Computed values

Within HSE, monoclinic Hf2ZrO (#9) (-0.5% biaxial strain in the (001) plane) is found to have a density of states within about 0.2 eV of the Fermi level of 0.216 states/eV per atom, an energy relative to the unstrained cell of 0.835 meV/atom and a mean in-plane stress, positive in tension of -1.562 GPa. cubic V7Co (#200) was studied in N12-SX, where its computed band gap equals 0.00 eV. Within r²SCAN, trigonal ordered MgS0.5Se0.25Te0.25 (#156) is found to have an energy of formation of -1.42 eV/atom. CsAs4N3O6 (P6/mmm) was studied in vdW-DF-C09 (remark: doubtful: it includes the strain energy of another functional's geometry), where its energy of formation equals -0.96 eV/atom. Within PBEsol+DMFT, trigonal ordered Hf0.5Ti0.5Br3 (#162) (+4.5% biaxial strain in the (11-20) plane) is found to have a largest lasting moment of a d shell in the paramagnet of 1.791 μB and a largest instantaneous moment of a d shell of 2.033 μB. orthorhombic Ta2Co3NiSi4 (#21) (on the lattice of Hf2Co3NiSi4) was studied in HSE, where its computed band gap equals 0.00 eV. Within MS0, cubic USb (#225) is found to have a net moment of 1.34 μB/atom. Within PET-OMat-S (machine-learned potential), hexagonal Cr2MoVN4 (#187) (P-6m2 order with 9% unlike pairs) is found to have an elastic Debye temperature of 873.7 K. cubic LiO2 (#225) was studied in HSEsol, where its volume equals 7.5 Å³/atom. Measurements on it find a volume of 8.59 Å³/atom (diffraction). Within r2SCAN+D3(BJ), CO2-III (#64) (at 4 GPa) is found to have a mean electron mass of 1.22 m_e. PdCoO2 delafossite was studied in r²SCAN, where its volume equals 10.2 Å³/atom. Hf2Pt2S3Se5 (P3m1) was studied in r2SCAN+D3(BJ), where its volume equals 22.4 Å³/atom. Within r2SCAN+D3(BJ), trigonal VWS3Se (#156) is found to have a density of states within about 0.4 eV of the Fermi level of 0.188 states/eV per atom, a spin polarisation near the Fermi level of -43.28 % and a largest spin moment on one atom of 0.966 μB. Ba2SrWS6 (C2/m) was studied in GGA-PBEsol, where its volume equals 25.8 Å³/atom. Within r²SCAN, tetragonal Pd7In (#139) (-3% uniaxial strain along [001]) is found to have a density of states within about 0.2 eV of the Fermi level of 1.195 states/eV per atom and a uniaxial stress, positive in tension of -1.862 GPa. Within GGA-PBEsol, orthorhombic In3BP4 (#44) (+2.4% biaxial strain in the (001) plane) is found to have a volume of 22.8 Å³/atom. SnTiCl6 (Fm-3m) was studied in HSE, where its computed smallest direct gap equals 2.527 eV and its median energy of the optical transitions equals 4.585 eV. tetragonal CdGeTe2 (#123) was studied in TASK, where its density of states within about 0.2 eV of the Fermi level equals 0.141 states/eV per atom. trigonal Au2In2Sb (#156) was studied in r²SCAN, where its volume equals 24.5 Å³/atom. RbKCl2F12 (R-3) (+2% biaxial strain in the (11-20) plane, other dimensions held) was studied in r²SCAN, where its computed smallest direct gap equals 3.560 eV. hexagonal ordered AlSe0.5S0.5 (#187) was studied in DFT-LDA (remark: without LO-TO splitting), where its top optical phonon equals 482 cm-1. orthorhombic SbNO (#24) (-1.5% uniaxial strain along [001]) was studied in GGA-PBEsol, where its computed smallest direct gap equals 1.364 eV. Within r²SCAN, NiAs-type PdSb is found to have a density of states within about 0.2 eV of the Fermi level of 0.439 states/eV per atom and a mean Fermi velocity of 8.058 10⁵ m/s. orthorhombic Cu4AgGa (#65) was studied in HSE, where its lowest optical phonon at the zone centre (negative if imaginary) equals -44.99 cm⁻¹. Within MACE-MPA-0+D3(BJ) (machine-learned potential), MoH3F3 (R3m) (at 8 GPa) is found to have a volume of 7.7 Å³/atom. CsLaSn2O6 (P4/mmm) (-0.5% uniaxial strain along [001]) was studied in r2SCAN+rVV10 (remark: doubtful), where its hole mass (harmonic mean over directions) equals 2.184 m_e. Within GGA-PBEsol, CoPt (Pmma) (at 20 GPa) is found to have a lattice constant a of 4.162 Å, a lattice constant b of 2.619 Å, a lattice constant c of 4.445 Å, a density of 17.41 g/cm³, a mean distance to the nearest neighbour of 2.523 Å and a mean distance from the Pt site to its 12 nearest neighbours of 2.585 Å. Experimentally, CoPt (P4/mmm) at ambient pressure has a density of 15.7 g/cm³ (permanent-magnet alloy, 76.7 wt% Pt). Within GGA-PBEsol, triclinic CaSnCd2O4 (#1) is found to have a density of 5.495 g/cm³, a mean distance to the nearest neighbour of 2.129 Å, a lattice constant a of 5.758 Å, a lattice constant b of 6.672 Å and a lattice constant c of 7.606 Å. Within MACE-MPA-0 (machine-learned potential), Co2NiAg3 (P3m1) (+2% biaxial strain in the (0001) plane) is found to have an energy relative to the unstrained cell of 9.106 meV/atom and a mean in-plane stress, positive in tension of 4.648 GPa. rhombohedral LiIrGe2O6 (#146) was studied in vdW-DF3-opt1, where its volume equals 9.7 Å³/atom. Within HSE06+D3, monoclinic In2Ga4TeS3Se2 (#8) is found to have a computed band gap of 1.99 eV. trigonal BaFeIrO6 (#149) (at 1.5 GPa) was studied in HSE (remark: doubtful), where its largest spin moment on one atom equals 2.724 μB.